Calculated properties

Formula & Symmetry & Case & Method & Remark & Result & experiment \\
\hline
monoclinic BaSrCo$_2$Rh$_4$In$_8$ & P2/m & - & GGA-PBEsol & - & lowest optical phonon frequency at Γ (imaginary shown as negative) 56.23 cm⁻¹ & - \\
rhombohedral KAgCl$_3$ & R-3c & R-3c before relaxation & GGA-PBEsol & - & RI at 589 nm 0.813; Im(ñ) at 589 nm 0.903; RI at 193 nm 1.794; Im(ñ) at 193 nm 0.398 & - \\
orthorhombic IrPtRh$_4$Ni$_2$Al$_8$ & Imm2 & -4.5% uniaxial strain parallel to [001] & r²SCAN & - & cell volume per atom 13.1 Å3/atom & - \\
Mg4Pt2GaPb & P-6m2 & - & LDA & - & reflectance R at λ = 589 nm 56.60 %; RI at 589 nm 3.021; Im(ñ) at 589 nm 3.417; RI at 193 nm 1.188; Im(ñ) at 193 nm 2.062 & - \\
SbAlCl6 & C2/m & +0.5% biaxial strain in the (010) plane & CHGNet 0.3.0+D3(BJ) (machine-learned potential) & - & total energy per atom referenced to zero strain 0.069 meV atom⁻¹; avg. in-plane stress (+ = tension) 0.079 GPa & - \\
tetragonal ScO$_2$ & P4$_2$/mnm & - & vdW-DF2 & - & cell volume per atom 13.4 Å3/atom & - \\
orthorhombic SnVF$_5$ & Immm & ferromagnetic & GGA-PBEsol & - & E$_f$ -2.54 eV atom⁻¹ & - \\
Pb2CoWO6 & Fm-3m & - & LDA & - & magnetization M 0.30 μB per atom & - \\
Ba4BiI5 & Immm & +2.25% shear strain between [010] and [001] & r²SCAN & - & electron effective mass 0.44 m₀ & - \\
Ir4SiGe & Pmn21 & - & HISS & - & cell volume per atom 13.5 Å3/atom & - \\
trigonal Hf$_2$Ni$_3$Si$_4$ & P-3m1 & - & OFR2 & - & E$_f$ -0.42 eV atom⁻¹ & - \\
A15 V$_3$Ge & Pm-3n & -1.5% uniaxial strain parallel to [110] & GGA-PBEsol & - & theoretical band-gap energy 0.00 eV & unstrained V3Ge (Pm-3n): band gap 0 eV (a metal, no gap) \\
orthorhombic CrAg$_5$ & Cmmm & - & TM & - & N(E) within ~0.2 eV of E$_F$ 0.346 states/eV per atom; spin polarization near the Fermi level -10.91 %; maximum site-projected spin moment 3.826 Bohr magnetons & - \\
Al2Pd5U & #139 & +2.25% biaxial strain in (110), no Poisson relaxation & PBEsol+SOC & - & magnetization M 0.22 μB per atom & - \\
orthorhombic SrCu$_3$InS$_4$ & Ama2 & - & AM05 & - & theoretical band-gap energy 0.71 eV & - \\
tetragonal Sr$_2$Rh$_4$NiSn$_3$ & P-4m2 & - & MACE-MPA-0 (machine-learned potential) & without LO-TO splitting & maximum zone-center phonon frequency (no LO-TO splitting) 200 cm⁻¹ & - \\